Simulation summary

orthorhombic Ti2WCo3Ge3 (space group Amm2)
functional: MACE-MPA-0 (machine-learned potential)
cell volume per atom: 14 Å³/atom

wurtzite CdSe
functional: PBEsol
cell volume per atom: 28 Å³/atom
lab value: volume = 28.05 Å³/atom (diffraction)

tetragonal NaO (space group P4_2/mnm)
functional: PBEsol
cell volume per atom: 15 Å³/atom
lab value: NaO (P-62m): volume = 12.48 Å³/atom (diffraction)

Cs3NbPo4 (space group I-43m)
functional: r²SCAN
cell volume per atom: 52 Å³/atom